Simulation summary

SCAN run on Ge2Bi2Te5 (space group R3m) (remark: doubtful: it includes the strain energy of another functional's geometry) finished: ΔH_f = -0.08 eV atom⁻¹ [measured: Ge2Bi2Te5 (P-3m1): formation enthalpy = -210 kJ/mol (powder, 298 K, EMF of concentration cells)]
MACE-MPA-0 (machine-learned potential) run on Hf2CaBaO6 (space group P4mm) finished: polycrystalline shear modulus in the Voigt-Reuss-Hill approximation = 54.57 GPa, isotropic Young's modulus in the Voigt–Reuss–Hill (VRH) scheme = 145.1 GPa, single-crystal elastic constant C11 = 266.7 GPa, single-crystal elastic constant C12 = 98.21 GPa, single-crystal elastic constant C13 = 82.67 GPa, single-crystal elastic constant C33 = 223.3 GPa
vdW-DF2 run on PtCoNi2Si4 (space group Pm), on the lattice of PtPdNi2Si4 finished: calculated band gap E_g = 0.00 eV
PET-OMAD-S (machine-learned potential) run on vanadium aluminium carbide MAX phase (space group P63/mmc), +2% (0001) biaxial strain, out-of-plane dimension fixed finished: strain-induced change in total energy = 11.01 meV/atom, mean in-plane stress σ_∥ (positive = tensile) = 7.252 GPa
PBE run on SnSb2S2Te2, two-dimensional crystal, strained +1% along both in-plane axes finished: calculated direct band gap = 0.475 eV
HSE06@PBE run on GeSb2Se2Te2, two-dimensional crystal, +1% in-plane uniaxial strain perpendicular to the shortest lattice vector finished: calculated direct band gap = 1.002 eV
PBEsol run on MgCrO4 (magnesium chromate(VI)) (space group Cmcm), [001] axis strained uniaxially by -1% finished: calculated direct band gap = 2.407 eV
AM05 run on NaAlTe2 (space group Amm2) finished: D(E) averaged from about 0.2 eV below to about 0.2 eV above E_F = 0.399 states/eV per atom, average Fermi velocity = 6.166 10⁵ m/s
PBEsol run on Nb2VW3 (space group Cmmm) finished: mean atomic volume = 15.7 Å³/atom
SevenNet-0 (machine-learned potential) run on Bi4Mg4YbBa (space group C2/m) finished: polycrystalline shear modulus in the Voigt-Reuss-Hill approximation = 11.01 GPa, isotropic Young's modulus in the Voigt–Reuss–Hill (VRH) scheme = 29.37 GPa
rVV10 run on ZnMnCl2Br2 (space group C2/m) finished: calculated band gap E_g = 1.42 eV
PBE run on Pt2As (space group P4/nmm) finished: ΔH_f = -0.03 eV atom⁻¹